Simulation summary

crystal & symmetry & case & functional & remark & result & measured \\
\hline
NbPtCu4 & F-43m & neutral Cu vacancy (VCu), 24-atom cell & HSE06 & doubtful: the average over energy may be far from the value at the Fermi level itself, and can even change the other way & electronic DOS in a window of about ±0.4 eV centered on the Fermi energy 0.331 states/eV per atom & - \\
Mg2Co2Ge & P4/mbm & In at the Ge position (InGe), 12.5% In & r²SCAN+rVV10 & doubtful: the run may have ended in a false, metastable or unconverged electronic or spin state & electronic DOS in a window of about ±0.4 eV centered on the Fermi energy 0.604 states/eV per atom; spin polarization near EF -23.34 %; cell spin magnetic moment 14.36 μB; max. atomic spin moment ms 1.180 μB & - \\
Fe2TlS2 & I4/mmm & - & LDA & - & electronic DOS in a window of about ±0.2 eV centered on the Fermi energy 0.291 states/eV per atom & - \\
Gd3Cu3Sb4 & I-43d & neutral Gd vacancy, 40-atom cell & r²SCAN50 & doubtful: the k-mesh, or the interpolation on it, may be too coarse & calculated largest gap near EF 1.629 eV; calculated energy of the lowest unoccupied state relative to the highest occupied state 1.629 eV; cell spin magnetic moment 80 μB & - \\
ordered CuBS1.5Se0.5 & C2 & P at the S position (PS) (site 2 of 2), 1 in 12 & PBEsol & doubtful: the moment doesn't fit the electron count, so bands are partly filled on this k-mesh & cell spin magnetic moment 0.889 μB; max. atomic spin moment ms 0.125 μB & - \\
samarium oxide fluoride (100) surface & Pnma & 6.1 Å film & PBEsol & - & E_surf 0.9 J m⁻² & - \\
Mg8Pt2Ni (110) surface & C2/m & 8.5 Å film & r2SCAN & - & electron work function 3.5 eV & - \\
TaPt9Ga2 & P4/mmm & Cd at the Ga position (CdGa), 1 in 8 & r²SCAN+SOC & - & electronic DOS in a window of about ±0.4 eV centered on the Fermi energy 0.429 states/eV per atom & - \\
Sc4C3 & I-43d & F substituting for C, 1 in 12 & PBEsol & doubtful: the moment doesn't fit the electron count, so bands are partly filled on this k-mesh & cell spin magnetic moment 1.243 μB; max. atomic spin moment ms 0.082 μB & - \\
Ru2Ir2CuAl3 & R-3m & (10-10) surface, 4.9 Å film & LDA & - & electron work function 4.9 eV & - \\
ZrInAl2 & I-4m2 & neutral Zr vacancy (VZr), 36-atom cell & v2-sregTM & - & electronic DOS in a window of about ±0.4 eV centered on the Fermi energy 0.388 states/eV per atom & - \\
manganese aluminum & Pm-3m & Be at the Mn position (BeMn), 6.25% Be & PBEsol+DMFT & - & largest lasting magnetic moment of any d shell in the paramagnetic regime 2.328 μB; largest equal-time local magnetic moment of any d shell 2.767 μB & - \\
ordered Zr0.5Ti0.5PdCuIn & P-4m2 & Sc at the Zr position (ScZr), 1 in 4 & r2SCAN & - & energy of substitution -0.3 eV & - \\
CaAuCuGe2 (100) surface & I-4m2 & 8.5 Å film & r2SCAN & - & electron work function 4.2 eV & - \\
cobalt ditelluride & C2/m & - & HSE06 & - & calculated E_gap 0.0 eV & CoTe2 (Pnnm): band gap = 0 eV (a metal, no gap) \\
YSc2N3 (100) surface & P4/nmm & 4.9 Å film & PBEsol & - & electron work function 3.1 eV & - \\
Zr4Co3NiSi4 & Pm & - & MS-PBEl & - & electronic DOS in a window of about ±0.4 eV centered on the Fermi energy 0.654 states/eV per atom & - \\
thallium trichloride & C2/m & - & rev-vdW-DF2 & - & formation energy -0.8 eV atom⁻¹ & formation enthalpy = -315.1 kJ/mol, or -0.8164 eV/atom (monoclinic, 298 K) \\
molybdite (molybdic oxide) & - & Mn at the Mo position (MnMo), 12.5% Mn & HSE06 & - & calculated largest gap near EF 1.816 eV; calculated energy of the lowest unoccupied state relative to the highest occupied state 1.816 eV; cell spin magnetic moment 1 μB; max. atomic spin moment ms 1.172 μB & MoO3 (Pnma): band gap = 3.1 eV (n-type) \\
ordered Hf0.5Ti1.5CSe & P3m1 & B at the C position (BC) (next to 3 Hf and 3 Ti), 1 in 8 & TM & - & calculated energy of the lowest unoccupied state relative to the highest occupied state 0.000 eV & - \\
lithium metatantalate (010) surface & Cmcm & 3.8 Å film & MACE-MPA-0+D3(BJ) (machine-learned potential) & - & E_surf 3.0 J m⁻² & - \\
AuAsTe (001) surface & P-1 & 12.1 Å film & MS-PBEl & - & electronic DOS in a window of about ±0.2 eV centered on the Fermi energy 0.389 states/eV per atom & - \\
Rb2KRhCl6 & P-3m1 & Te substituting for Cl, 1 in 18 & r2SCAN & - & cell spin magnetic moment 1 μB; max. atomic spin moment ms 0.423 μB & - \\
HfZrMo & I4mm & - & r²SCAN+SOC & - & V/N 20 A^3/atom & - \\
VAu3 & P63/mmc & - & PBEsol & not the ground state & V/N 16 A^3/atom & - \\
HfTiS4 & Imma & - & LDA & - & V/N 19 A^3/atom & - \\
Hf3Ru4Fe & P4/mmm & neutral Fe vacancy, 32-atom cell & PBEsol+DMFT & - & largest lasting magnetic moment of any d shell in the paramagnetic regime 2.913 μB; largest equal-time local magnetic moment of any d shell 3.073 μB & - \\
wurtzite-stannite Cu2HgSiS4 & - & Be at the Si position (BeSi), 1 in 4 & PBEsol & - & calculated largest gap near EF 0.716 eV; calculated energy of the lowest unoccupied state relative to the highest occupied state 0.000 eV & - \\
calcium hydride iodide & - & Sr at the Ca position (SrCa) in a sheet, 12.5% Sr & PBEsol & - & electron affinity 2.7 eV & - \\
ordered AgGaS0.5Se1.5 (100) surface & C2 & 10.9 Å film & SevenNet-l3i5 (machine-learned potential) & - & E_surf 0.5 J m⁻² & - \\
FeNb2Te6 & C2/m & - & HSE06 & - & calculated E_gap 0.0 eV & - \\
HgZn4S2Te3 & R3m & neutral Te-on-Hg antisite, 40-atom cell, from the pure elements & optB86b-vdW & doubtful: it includes the strain energy of another functional's geometry & formation energy E_f 1.7 eV & - \\